Within DFT (PBEsol), nickel on the gold site (Ni(Au)) in Ag3 Au1 in No. 194 (1 in 6) (remark: doubtful) is found to have a DOS near E_F (about ±0.4 eV) of 0.302 states/eV per atom.
Co1 Ge1 Pt1 Si1 in No. 4 was studied in DFT (PBEsol), where its DOS near E_F (about ±0.2 eV) equals 0.537 states/eV per atom.
Within DFT (PBE), a neutral tantalum vacancy (Vac(Ta)) in Se4 Ta1 V1 in No. 187 (24-atom cell) is found to have a DOS near E_F (about ±0.4 eV) of 0.488 states/eV per atom, a spin polarization ratio near the Fermi energy of -14.44 %, a net spin magnetic moment per cell of 3.511 μ_B and a maximum spin magnetic moment on a single atom of 1.161 μ_B.
Within PET-MAD-S 1.6 (machine-learned potential), ordered Cs0.75Rb0.25Au in No. 229 is found to have a polycrystalline transverse sound velocity of 1.056 km/s and a Θ_D (elastic) of 104.1 K.
As1 Cd2 I1 in No. 160 was studied in DFT (PBE) (remark: doubtful: it includes the strain energy of another functional's geometry), where its heat of formation equals -0.31 eV per atom.
C2 N4 Nb1 Ta4 V1 in No. 156 was studied in SCAN, where its DOS near E_F (about ±0.4 eV) equals 0.407 states/eV per atom.
Within DFT (PBE), Ba1 Fe2 La1 O6 in No. 225 is found to have a net magnetization of 0.64 μB/atom.
Antimony on the magnesium site (Sb(Mg)) (site 2 of 2) in ordered Mg0.8Zn0.2O in No. 166 (1 in 16) was studied in DFT (PBEsol), where its a equals 3.046 Å, its lattice parameter c equals 37.08 Å, its mean dopant–neighbour distance over the 6 closest atoms equals 2.264 Å and its per-atom volume change ΔV/V_0 equals 5.453 %.
The (10-10) facet of zirconium nitride (ZrN) in No. 194 (5.5 Å film) was studied in DFT (PBEsol), where its DOS near E_F (about ±0.2 eV) equals 0.434 states/eV per atom.
A neutral gallium vacancy (V(Ga)) (site 2 of 3) in ordered Ga0.5Al0.5As in No. 1 (24-atom cell, from the pure elements) was studied in r2SCAN meta-GGA (remark: doubtful: it includes the strain energy of another functional's geometry), where its formation energy equals 3.61 eV.
A sheet of Bi6Sb2Se7S5 was studied in DFT (PBEsol), where its average nearest-neighbour interatomic distance equals 2.747 Å, its separation of the outermost nuclei along the surface normal equals 7.024 Å, its a equals 8.053 Å, its b equals 8.060 Å, its mean Se–neighbor distance (3 nearest neighbors) equals 2.895 Å and its mean S–neighbor distance (3 nearest neighbors) equals 2.753 Å.
The (110) surface of CsKMnH6 in F-43m (12.0 Å film) was studied in DFT (PBEsol), where its E_surf equals 0.14 J/m2.
A neutral antimony self-interstitial (Sb(i)) in ordered AlSb0.75P0.25 in No. 215 (32-atom cell, from the pure elements) was studied in DFT (PBEsol), where its formation energy equals 2.78 eV.
a Ga1 Mn1 Ni2(100) slab in No. 139 (3.7 Å film) was studied in r2SCAN meta-GGA (remark: doubtful: it includes the strain energy of another functional's geometry), where its E_surf equals 1.83 J/m2.
Within DFT (PBEsol), the neutral lithium interstitial (Li(i)) in Ge1 O6 Si2 in No. 5 (36-atom cell, from the pure elements) is found to have a formation energy of -0.07 eV.
Within r2SCAN meta-GGA, a neutral mercury-on-lead antisite (Hg(Pb)) in Hg1 Pb1 S2 in No. 160 (28-atom cell) is found to have a calculated largest spacing between adjacent energy levels near the Fermi level of 1.145 eV and a calculated HOMO-LUMO gap of 1.145 eV.
Within DFT (PBE), an ordered Mg0.2Zn0.8S(100) slab in No. 82 (4.3 Å film) is found to have an electron affinity of 4.11 eV.
The (010) surface of InSe in Pnnm (22.1 Å film) was studied in DFT (PBE), where its work function φ equals 4.17 eV. Experimentally, InSe (R3m) has a work function of 4.5 eV ((001) face, XPS secondary-electron cutoff).
Within DFT-LDA, a 2D sheet of beta-gallium(II) sulfide (2 layers) is found to have an average electron effective mass of 0.50 mₑ.
Within DFT (PBE), Hf1 O8 Ti2 Zr1 in No. 44 is found to have a calculated band gap E_g of 2.41 eV.
Indium on the silicon site (In(Si)) in 3C-silicon carbide (1 in 16) was studied in PBE+D3(BJ) (remark: doubtful: it includes the strain energy of another functional's geometry), where its substitution energy E_sub equals 4.43 eV.
A 2D sheet of Hf3 Se5 Te1 in No. 146 (2 layers) was studied in HSE06@PBE (remark: doubtful), where its electron affinity equals 4.61 eV.
Within WC, RuO2 in P42/mnm (remark: doubtful: the average over energy may be far from the value at the Fermi level itself, and can even change the other way) is found to have a DOS near E_F (about ±0.4 eV) of 0.620 states/eV per atom.
Hafnium on the barium site (Hf(Ba)) in Ba1 Mg2 Si3 Zn2 in No. 115 (1 in 4) was studied in revPBE, where its DOS near E_F (about ±0.4 eV) equals 0.260 states/eV per atom.